(100)-oriented Ba1 Ca1 Ge1 surface [Pnma, orthorhombic], 17.0 Å slab; SOGGA (remark: doubtful: it includes the strain energy of another functional's geometry); specific surface energy 0.89 J m-2
Si4 Ti5 [P4$_1$2$_1$2, tetragonal]; r²SCAN+D3(BJ)-ATM+SOC (remark: doubtful: it includes the strain energy of another functional's geometry); formation enthalpy -0.86 eV per atom [experimental value: formation enthalpy = -683 kJ/mol, or -0.786 eV/atom (mass spectrometry)]
B11 TiAu [P4/nmm, tetragonal], Zn at the Ti position (Zn$_{\mathrm{Ti}}$), sublattice concentration 1/16; HSE06 hybrid DFT; DOS within ~0.4 eV of E$_F$ 0.442 states/eV per atom
Eu1 O4 Ta1 [C2/c, monoclinic], N at the O position (N$_{\mathrm{O}}$) (3-fold site), sublattice concentration 1/16; HSEsol; total spin magnetic moment of the cell 23 μB; highest spin magnetic moment among all atomic sites 5.971 μB
NaSrPb3B3N6 [R-3m]; DFT (PBEsol); VRH shear modulus G 39.66 GPa; isotropic Young's modulus in the Voigt–Reuss–Hill (VRH) scheme 102.4 GPa; highest zone-center phonon frequency of the computed cell 1648 cm^-1; Poisson's ratio ν$_H$ in the Hill approximation 0.291; aggregate compressional wave velocity V$_P$ 4.500 km s⁻¹; v$_t$ (polycrystal) 2.444 km s⁻¹
rock-salt GaTe [Fm-3m], (001) surface, 11.6 Å film; r2SCAN meta-GGA; computed bandgap energy 0.00 eV [experimental value: bulk GaTe (monoclinic layered, C2/m): band gap = 1.66 eV (photoluminescence)]
Ga3 Pd1 Sc4 [Pmm2, orthorhombic], neutral vacant Pd site (Va$_{\mathrm{Pd}}$), simulation box of 32 atoms; r²SCAN-L; DOS within ~0.4 eV of E$_F$ 0.827 states/eV per atom
famatinite Cu$_3$SbS$_4$ [I-42m, tetragonal], Cd at the Sb position (Cd$_{\mathrm{Sb}}$), sublattice concentration 1/4; DFT (PBEsol); energy of substitution -0.29 eV
Co8 Rh1 [I4/mmm, tetragonal], neutral vacant Co site (Va$_{\mathrm{Co}}$) (next to 11 Co and 1 Rh), simulation box of 27 atoms; r2SCAN meta-GGA; DOS within ~0.4 eV of E$_F$ 0.792 states/eV per atom; spin polarization near the Fermi level -61.73 %; total spin magnetic moment of the cell 45.94 μB; highest spin magnetic moment among all atomic sites 2.027 μB
Co2 Fe13 Ni1 [P4/mmm, tetragonal]; r2SCAN meta-GGA; DOS within ~0.4 eV of E$_F$ 0.479 states/eV per atom; spin polarization near the Fermi level -44.49 %; highest spin magnetic moment among all atomic sites 2.886 μB
La1 N1 P1 Rh1 [P4/nmm, tetragonal]; HSE06 hybrid DFT; DOS within ~0.2 eV of E$_F$ 0.243 states/eV per atom
chalcopyrite ZnSiAs2 [I-42d], Mn substituting for Zn, 1 in 10; MACE-MPA-0 (machine-learned potential); energy of substitution 0.72 eV
SrPd4In6 [I-42m], Zn substituting for Pd, 1 in 12; optB88-vdW (remark: doubtful: it includes the strain energy of another functional's geometry); energy of substitution 0.89 eV
Cu2CdGeSeTe3 [Cm], (010) surface, 12.8 Å film; DFT (PBEsol); specific surface energy 0.54 J m-2
(10-10)-oriented Au2 In3 Pt1 Y3 surface [P-62m, hexagonal], 19.9 Å slab; DFT-LDA (remark: doubtful); DOS within ~0.2 eV of E$_F$ 0.663 states/eV per atom
In6 La1 [P4/nbm, tetragonal]; MS-PBEl (remark: doubtful); DOS within ~0.4 eV of E$_F$ 0.269 states/eV per atom